Calculated properties

PBEsol run on tantalum(V) oxide (Cmmm), under 1.5 GPa pressure finished: mean atomic volume = 13.7 Å³ per atom; vs experiment: Ta2O5 (Pmmm) at ambient pressure: volume 12.73 Å³/atom (diffraction)